Simulation summary

r2SCAN predicts that LiSbPoO6 [P312] has an electronic contribution to the dielectric constant of 3.96, a lowest optical phonon frequency of 94 cm-1, a wavenumber of the highest vibrational mode at the Brillouin zone center with TO–LO splitting of 661 cm-1 and an in-phase vibration frequency of Li and its periodic replicas of 181 cm-1.
HSE06 gives LiBeAs [P4/nmm] an electronic contribution to the dielectric constant of 8.16, a frequency of the lowest Γ-point optical mode of 118 cm-1 and a wavenumber of the highest vibrational mode at the Brillouin zone center with TO–LO splitting of 578 cm-1.
HSE06 gives TiNa₂O₃ [C2/m] an electronic contribution to the dielectric constant of 3.64, a frequency of the lowest Γ-point optical mode of -52 cm-1 and a wavenumber of the highest vibrational mode at the Brillouin zone center with TO–LO splitting of 705 cm-1.
HSE06 predicts that thorutite (thorium titanate) has an electronic contribution to the dielectric constant of 4.60, a frequency of the lowest Γ-point optical mode of 112 cm-1 and a wavenumber of the highest vibrational mode at the Brillouin zone center with TO–LO splitting of 834 cm-1.
r2SCAN gives tellurium dioxide [P-42₁m] an electronic contribution to the dielectric constant of 4.19. As measured, TeO2 (alpha, tetragonal paratellurite, P41212) has an electronic permittivity of 5.38 (single crystal, along c, 300 K, FT-IR reflectance).
r2SCAN gives Ca₈Si₁₉O₄₀F₁₂ [P2] an electronic contribution to the dielectric constant of 2.34, a frequency of the lowest Γ-point optical mode of 30 cm-1 and a wavenumber of the highest vibrational mode at the Brillouin zone center with TO–LO splitting of 1229 cm-1.
r2SCAN gives lithium magnesium germanate [C2/m] an electronic contribution to the dielectric constant of 3.33, a frequency of the lowest Γ-point optical mode of 105 cm-1, a wavenumber of the highest vibrational mode at the Brillouin zone center with TO–LO splitting of 775 cm-1, an ω_min of the polar optical modes of 141 cm-1 and a Δn(0) of 3.02.
r2SCAN predicts that Be₃ZnTe₄ [I-42m] has an electronic contribution to the dielectric constant of 7.14, a frequency of the lowest Γ-point optical mode of 84 cm-1, a wavenumber of the highest vibrational mode at the Brillouin zone center with TO–LO splitting of 501 cm-1 and a 1/ε_∞ − 1/ε_0 of 0.0271.
r2SCAN gives erlichmanite (osmium disulfide) an electronic contribution to the dielectric constant of 14.64, a frequency of the lowest Γ-point optical mode of 140 cm-1 and a wavenumber of the highest vibrational mode at the Brillouin zone center with TO–LO splitting of 460 cm-1.
r2SCAN predicts that alpha-Na3PO4 [P-421c] has an electronic contribution to the dielectric constant of 2.28, a frequency of the lowest Γ-point optical mode of 38 cm-1 and a wavenumber of the highest vibrational mode at the Brillouin zone center with TO–LO splitting of 1112 cm-1.
r2SCAN gives NaNbO3 [R3m] an electronic contribution to the dielectric constant of 4.74, a frequency of the lowest Γ-point optical mode of 92 cm-1, a wavenumber of the highest vibrational mode at the Brillouin zone center with TO–LO splitting of 882 cm-1 and an average frequency ω_avg of the polar lattice vibrations of 118 cm-1.
r2SCAN gives Cs₂Te₂S [P2₁] an electronic contribution to the dielectric constant of 5.64.
r2SCAN gives spinel mercury indium sulfide an electronic contribution to the dielectric constant of 7.71, a frequency of the lowest Γ-point optical mode of 46 cm-1, a wavenumber of the highest vibrational mode at the Brillouin zone center with TO–LO splitting of 351 cm-1 and an average frequency ω_avg of the polar lattice vibrations of 81 cm-1.
r2SCAN gives AuNaSe [Cmcm] an electronic contribution to the dielectric constant of 5.92.
r2SCAN predicts that VBe₂O₃F₃ [P2₁] has an electronic contribution to the dielectric constant of 2.69, a frequency of the lowest Γ-point optical mode of 54 cm-1 and a wavenumber of the highest vibrational mode at the Brillouin zone center with TO–LO splitting of 1078 cm-1.
r2SCAN predicts that Cu2CdTiTe4 [P-42m] has an electronic contribution to the dielectric constant of 7.90, a frequency of the lowest Γ-point optical mode of 47 cm-1, a wavenumber of the highest vibrational mode at the Brillouin zone center with TO–LO splitting of 284 cm-1 and a 1/ε_∞ − 1/ε_0 of 0.0148.
r2SCAN predicts that Ba2Bi2O5 [Pbam] has an electronic contribution to the dielectric constant of 6.26, a frequency of the lowest Γ-point optical mode of 49 cm-1 and a wavenumber of the highest vibrational mode at the Brillouin zone center with TO–LO splitting of 596 cm-1.
r2SCAN predicts that strontium arsenate [R-3m] has an electronic contribution to the dielectric constant of 3.15, a frequency of the lowest Γ-point optical mode of -24 cm-1 and a wavenumber of the highest vibrational mode at the Brillouin zone center with TO–LO splitting of 934 cm-1.
r2SCAN predicts that BeSiF₆ [R-3] has an electronic contribution to the dielectric constant of 2.09.
r2SCAN predicts that fergusonite samarium niobate has an electronic contribution to the dielectric constant of 4.45, a lowest optical phonon frequency of 117 cm-1, a wavenumber of the highest vibrational mode at the Brillouin zone center with TO–LO splitting of 840 cm-1, a largest principal refractive index of 2.17 and a largest principal Born effective charge of Nb of 6.27 e.
HSE06 predicts that Zn₂MgAs₂ [P-3m1] has an electronic contribution to the dielectric constant of 12.26, a frequency of the lowest Γ-point optical mode of 79 cm-1 and a wavenumber of the highest vibrational mode at the Brillouin zone center with TO–LO splitting of 272 cm-1.
r2SCAN gives strontium squarate [I4/mcm] an electronic contribution to the dielectric constant of 3.12, a frequency of the lowest Γ-point optical mode of 111 cm-1 and a wavenumber of the highest vibrational mode at the Brillouin zone center with TO–LO splitting of 1829 cm-1.
r2SCAN gives tetragonal TlInSe2 [I4/mcm] an electronic contribution to the dielectric constant of 8.44.
r2SCAN gives Tl4Ta2Se11 [P-1] an electronic contribution to the dielectric constant of 8.83.